DFT results

According to r2SCAN+rVV10, CsCl4 (I41/amd) has an atomic volume of 31.3 Å³/atom.
At the a learned potential, at 300 K with vibrations, on a structure that the potential relaxed and DFT didn't level, Co5LaP3 (Cmcm) shows a volume at 300 K from a machine-learned potential including vibrational effects of 13.19 Å³/atom.
At the rev-vdW-DF2 level, Tl2Na2OBr2 (I4/mmm) shows a density ρ of 5.59 g/cm3 and a decomposition energy ΔE_d (compound minus competing phases) of 54 meV per atom.
At the r2SCAN+rVV10 level, SrZnVO5H (P212121) shows a density ρ of 4.48 g/cm3, a decomposition energy ΔE_d (compound minus competing phases) of -40 meV per atom and an atomization energy per atom of 5.26 eV atom⁻¹.
At the r2SCAN+rVV10 level, LiBr·H2O (Pmma) shows a density ρ of 2.79 g/cm3, a decomposition energy ΔE_d (compound minus competing phases) of -7 meV per atom and an atomization energy per atom of 3.49 eV atom⁻¹. In the lab, LiBr(H2O) (phase not stated) shows a density of 2.51 g/cm³.
According to r2SCAN+rVV10, Pd2K3As4 (Amm2) has a transport spin polarization (negative if minority spins dominate) of 0.0 %, a Fermi velocity (RMS average) of 2.71 10⁵ m/s, a minimum plasma energy ħω_p over all directions of 0.73 eV, a ρ_0λ of 47.5 10⁻¹⁶ Ω m², a (ρλ)_min (best transport axis) of 24.8 10⁻¹⁶ Ω m² and a ρλ along the worst axis of 131.4 10⁻¹⁶ Ω m².
At the DFT (r2SCAN) level, CdCN2 (R-3m) shows a maximum phonon frequency ω_max at the Gamma point (no NAC) of 2041 cm⁻¹, a frequency of the most intense Raman mode in the 120–400 cm⁻¹ range of 214 cm⁻¹, a differential Raman cross-section per unit volume of the most intense peak between 120 and 400 cm⁻¹ of 775.1 10⁻⁹ per cm and steradian, a total Raman scattering efficiency in the 120–400 cm⁻¹ range (excluding LO modes) of 775.1 10⁻⁹ per cm and steradian and an integrated intensity of the strongest Raman peak between 120 and 400 cm⁻¹ relative to the whole spectrum of 68 %.
According to r2SCAN+rVV10, Na2KBN2 (I4/mmm) has an E_f of -0.68 eV atom⁻¹.
According to DFT (r2SCAN), NaAlSeS (Cc) has an ε_∞ of 4.10.
According to r2SCAN with independent particles and HSE06's gap, where absorption reaches 1 per μm, Au2CuK3As2 (C2/m) (gap: HSE06, wavelength: 589, thickness: 500) (remark: by direct transitions alone, 0.13 eV above the indirect gap) has an optical absorption edge taken at α = 1 μm⁻¹ of 1.58 eV.
At the the Hubbard-I limit (on PBEsol, with multiplets scaled to measurement) level, Ga5Pr3O12 garnet shows a valence of the f ion in the Hubbard-I limit of 3.
At the the Bethe-Salpeter equation (on r2SCAN's bands) level, MgCN2 (R-3m) shows an E_b^BSE (lowest singlet exciton) of 1.929 eV and an exciton singlet–triplet splitting of 434.7 meV.